DFT results

With HSE06, we obtain for orthorhombic Hf2Nb3Mo in Cmmm a V/N of 19 Å³ per atom.
Calculations on Ti5Cu in Cmmm with r²SCAN yield a V/N of 16 Å³ per atom.
In experiments on VB2 (P6/mmm), the volume is 7.82 Å³/atom (diffraction). With PET-OMat-S (machine-learned potential), we obtain for hexagonal vanadium diboride a V/N of 8 Å³ per atom.
With r²SCAN, we obtain for FrLiHgTeSe in C2221 a V/N of 33 Å³ per atom.
With MS0, we obtain for trigonal In3Al3Sb2As4 in P3m1 a V/N of 28 Å³ per atom.
Calculations on Ca4MgTe5 in Immm (-1% biaxial strain in the (001) plane) with r²SCAN yield a V/N of 31 Å³ per atom.
Calculations on trigonal Sc3C2 in P-3m1 (external pressure of 10 GPa) with r²SCAN+rVV10 yield a V/N of 14 Å³ per atom.
With SevenNet-0 (machine-learned potential), we obtain for rhombohedral ordered CrTe0.75Se1.25 in R3 a V/N of 21 Å³ per atom.
Calculations on rhombohedral SrMg2TeO6 in R-3 with r²SCAN+D4 yield a V/N of 13 Å³ per atom.
Calculations on hexagonal SrPdO3 in P6322 with SevenNet-l3i5 (machine-learned potential) yield a V/N of 16 Å³ per atom.
Calculations on InGaTlSb3 in Cc with LDA yield a V/N of 32 Å³ per atom.
Calculations on Sr2YAgTe4 in P2/m with r²SCAN yield a V/N of 33 Å³ per atom.